crystal & space group & method & calculated E$_{g}$ [eV] & lab value \\
\hline
post-perovskite MgGeO$_{3}$ & Cmcm & HSE06 & 4.7 & MgGeO3 (Pbca): optical gap 5.68 eV (polycrystal, 295 K, diffuse reflectance) \\